WC predicts that WRhCo2 (P4/mmm, No. 123) has a mean density of states in a window of roughly ±0.2 eV centred on E_F of 0.761 states/eV per atom, a mean magnitude of the group velocity on the Fermi surface of 2.718 10⁵ m/s, a spin polarisation in the vicinity of the Fermi level of -2.38 % and a maximum site-projected spin moment of 0.223 Bohr magnetons.
DFT (PBEsol) predicts that SrZn2Sb2 (P-3m1, No. 164) has a V/N of 26.4 Å^3/atom. Experimentally, SrZn2Sb2 (P-3m1) has a volume of 27.06 Å³/atom (diffraction).
DFT (PBEsol) predicts that Ta3TiC4 (P4/mmm) has a unit cell dimension a of 3.121 Å, a c lattice constant of 8.822 Å, a mass density of 12.35 g cm⁻³ and a mean nearest-neighbor separation of 2.173 Å.
DFT (PBEsol) gives half-Heusler MgPdSb a bulk modulus of 91 GPa.
DFT (PBEsol) predicts that aluminum has a V/N of 16.1 Å^3/atom. Measurements on Al (Fm-3m) find a volume of 16.41 Å³/atom (diffraction).
TPSS gives WAlN2 (P3m1, No. 156) a mean density of states in a window of roughly ±0.2 eV centred on E_F of 0.674 states/eV per atom and a mean magnitude of the group velocity on the Fermi surface of 2.402 10⁵ m/s.
SCAN gives magnesium germanium arsenide (P3m1, No. 156) a mean density of states in a window of roughly ±0.2 eV centred on E_F of 0.192 states/eV per atom and a mean magnitude of the group velocity on the Fermi surface of 2.754 10⁵ m/s.
DFT (PBEsol) predicts that magnesite (MgCO3) (R-3c) (-0.8% biaxial strain in the (10-10) plane) has a c lattice constant of 14.77 Å, a mass density of 3.050 g cm⁻³, a mean nearest-neighbor separation of 1.450 Å, a smallest first-neighbour distance of carbon of 1.291 Å, a maximum distance from C to its first-shell neighbors of 1.292 Å and a relative change in the (10-10) interplanar spacing of 0.475 %. In experiments on unstrained MgCO3 (magnesite, R-3c), a = 4.62, c = 14.99 Å and the density is 3.05 g/cm³ (approximate specific gravity of mineral).
GW (G0W0@PBE) gives CaMgS2 (P4/mmm, No. 123) a calculated energy gap of 3.48 eV.
LAK predicts that NaNCO (R3m, No. 160) has a direction-averaged hole mass m_h (harmonic mean) of 2.157 m₀.
PET-OMAD-S (machine-learned potential) predicts that indium nitride (6 GPa) has a C44 of 42.23 GPa, a Hill-averaged Poisson ratio of 0.366, a polycrystalline longitudinal sound velocity of 5.581 km/s, a polycrystalline shear wave velocity of 2.569 km/s and a θ_D from elastic constants of 350.2 K. Measurements on InN (P63mc) find a C44 of 55 GPa (film, grazing-incidence inelastic x-ray scattering). Measurements on InN (wurtzite, P63mc) at ambient pressure find a Debye temperature of 660 K (calorimetric, calorimetry).
DFT (PBEsol) gives Ga2PAs (P-4m2) (on the lattice of Al2PAs) a calculated direct gap E_g,dir of 0.942 eV. In experiments on GaP0.5As0.5 (alloy, F-43m), the smallest direct gap is 2.04 eV (polycrystal, 1e+17 carriers per cm³, 300 K, electroreflectance).
DFT (r2SCAN) predicts that TiMo2 (I4/mmm, No. 139) (remark: without LO-TO splitting) has a highest Γ-point phonon frequency of 274 cm^-1.
DFT (PBEsol) gives FeSi-type cobalt monosilicide a unit cell dimension a of 4.386 Å, a mass density of 6.849 g cm⁻³ and a mean nearest-neighbor separation of 2.298 Å. Experiment gives it a = 4.43 Å (cubic) and a density of 6.5 g/cm³ (B20).
DFT (PBEsol) predicts that PtSnO2 (R-3m, No. 166) has a ΔH_f of -0.67 eV per atom.
DFT (PBEsol) predicts that TaMoCN (P3m1, No. 156) has a mean density of states in a window of roughly ±0.2 eV centred on E_F of 0.263 states/eV per atom, a mean magnitude of the group velocity on the Fermi surface of 3.708 10⁵ m/s, an ω_p ∥ c of 3.337 eV, a directionally averaged resistivity–mean free path product of 21.89 10⁻¹⁶ Ω m², a resistivity–mean free path product in the basal plane of 22.02 10⁻¹⁶ Ω m² and a ρλ along the c-axis of 21.65 10⁻¹⁶ Ω m².
PET-MAD-S 1.6 (machine-learned potential) gives HgAl2Se4 (I-4, No. 82) (lattice parameters set to HgAl2S4 values) a shear modulus (VRH average) of 23.71 GPa, a polycrystalline Young's modulus (Hill) of 64.06 GPa, a C11 of 94.68 GPa, a C12 of 52.14 GPa, a C13 of 65.54 GPa and a C33 of 88.29 GPa.
LDA+SOC gives HfZr2N3 (P-3m1, No. 164) a mean density of states in a window of roughly ±0.2 eV centred on E_F of 0.307 states/eV per atom.
PET-OMat-S (machine-learned potential) predicts that CuZnP (F-43m, No. 216) has a lowest Γ-point phonon frequency excluding acoustic modes (imaginary reported as negative) of 107.7 cm^-1.
DFT-LDA predicts that GaAlBAs3 (P3m1, No. 156) (+2% isotropic strain within the (11-20) plane) has a total energy per atom referenced to zero strain of 9.206 meV per atom and a direction-averaged in-plane stress σ_ip (positive for tension) of 3.669 GPa.
DFT (PBEsol) predicts that elpasolite K2NaScF6 (Fm-3m) has a shear modulus (VRH average) of 25.03 GPa, a polycrystalline Young's modulus (Hill) of 63.13 GPa, a C11 of 92.43 GPa, a C12 of 19.84 GPa and a C44 of 19.44 GPa.
DFT (PBE) gives trinickel phosphide (P6_322, No. 182) a V/N of 12.5 Å^3/atom. In experiments on Ni3P (I-4), the volume is 10.98 Å³/atom (diffraction).
DFT (PBEsol) gives WSiC2 (P-4m2) (on the lattice of TiSiC2) a mean nearest-neighbor separation of 1.932 Å and a mean W-site bond distance (CN = 4) of 2.020 Å.
DFT (PBEsol) gives YAu (Pm-3m, No. 221) (lattice parameters set to YCu values) a mean nearest-neighbor separation of 2.965 Å and a mean Au-site bond distance (CN = 8) of 2.965 Å.